Simulation summary

ordered Mg0.5Zn0.5S0.75Se0.25 (No. 160) by HSE06 => computed Eg (direct) 3.097 eV, median ħω of optical transitions 7.597 eV
TiCrSb (Pnma), on the lattice of ZrCrSb by GGA-PBEsol => magnetic moment per atom 0.00 μB/atom
Hf2CTe (No. 194) by rSCAN => mean density of states in a window of roughly ±0.2 eV centred on EF 0.198 states/eV per atom
carbon dioxide (CO2) (No. 60) by LDA => computed Eg (direct) 6.472 eV
ZrMoWO8 (Cm), -1.5% uniaxial strain along [010] by GGA-PBEsol => computed band gap 2.77 eV
AuIn2SnBi (No. 156) by r²SCAN => computed band gap 0.00 eV
C11H7AuIN (P-1), at 8 GPa by r²SCAN+D3(BJ) (remark: without LO-TO splitting) => maximum zone-center phonon frequency (no LO-TO splitting) 3284 cm⁻¹
La2FeO4 (No. 69) by GGA-PBEsol (remark: doubtful: it relaxed to a cell whose proportions differ from the given one's by over 8%) => volume per atom 13.0 Å³/atom
Rb2AgBr7 (I4/mmm) by HSE06 => volume per atom 37.5 Å³/atom
HfPd6Ag (No. 65), Cmmm site ordering by r²SCAN => mean density of states in a window of roughly ±0.4 eV centred on EF 0.768 states/eV per atom, relative energy vs. P4/mmm ordering 27.87 meV atom⁻¹
Na4HF3 (No. 221) by HSE06 => computed band gap 6.68 eV
H8NC3Cl (No. 14), +2.4% strain applied along the [010] axis by r²SCAN+D3(BJ)-ATM (remark: without LO-TO splitting) => maximum zone-center phonon frequency (no LO-TO splitting) 3147 cm⁻¹
FeCo4Cu3 (Pmmm), +1% biaxial strain in the (100) plane by PET-OMat-S (machine-learned potential) => volume per atom 11.4 Å³/atom
Fe2CoGe (F-43m), -1% biaxial strain in the (110) plane by GGA-PBEsol => volume per atom 11.0 Å³/atom
ordered Ba0.5Ca0.5Al2O4 (No. 6), -1.5% equibiaxial strain in (100) by HSE06 => computed Eg (direct) 6.252 eV, median ħω of optical transitions 14.08 eV, elastic strain energy 4.759 meV atom⁻¹, average in-plane stress (tensile positive) -4.388 GPa
β-Ge3N4 (P63/m), +3.6% shear strain between [1-100] and [11-20] by AM05 (remark: doubtful) => hole eff. mass (directional harmonic avg.) 6.780 mₑ
BaNiCl6 (No. 166) by PET-OMAD-S (machine-learned potential) => volume per atom 23.3 Å³/atom
silica (SiO2) (No. 182), -0.8% strain applied along the [11-20] axis by GGA-PBEsol => volume per atom 15.9 Å³/atom; vs observed: unstrained SiO2 (P3221): volume = 12.55 Å³/atom (diffraction)
RuPtCuAl3 (No. 65) by r²SCAN => ΔEf -0.73 eV/atom
GaSb2Se (R3m), +1.8% shear strain between [0001] and [11-20] by GAM => mean density of states in a window of roughly ±0.2 eV centred on EF 0.411 states/eV per atom, ⟨vF⟩ 5.320 10⁵ m/s
Sc2PAlO6 (No. 146) by r²SCAN (remark: doubtful) => electron effective mass m* 3.28 mₑ
Hf2Cu2GeSiAs2 (P-4m2) by PET-OMat-S (machine-learned potential) => minimum optical phonon frequency ω_min at the Γ point (imaginary modes negative) 74.38 cm⁻¹
PbSi5Ge6 (No. 156), P = 1.5 GPa by BEEF-vdW => mean density of states in a window of roughly ±0.4 eV centred on EF 0.172 states/eV per atom
Pb3Y2MoO9 (No. 164) by PET-OMat-S (machine-learned potential) => volume per atom 15.4 Å³/atom